Measurements on undoped LaNbO4 (monoclinic fergusonite, C2/c) find a band gap of 4.35 eV (powder, UV-vis diffuse reflectance). DSH predicts that a substitutional Lu impurity at the La site in fergusonite lanthanum niobate [C2/c] (sublattice concentration 1/4) (remark: doubtful: the cells may differ in a second way, such as a distortion that only some of them made, so their differences needn't come from the stated change) has a computed maximum gap around the Fermi energy of 6.646 eV and a computed highest occupied to lowest unoccupied eigenvalue gap of 6.646 eV.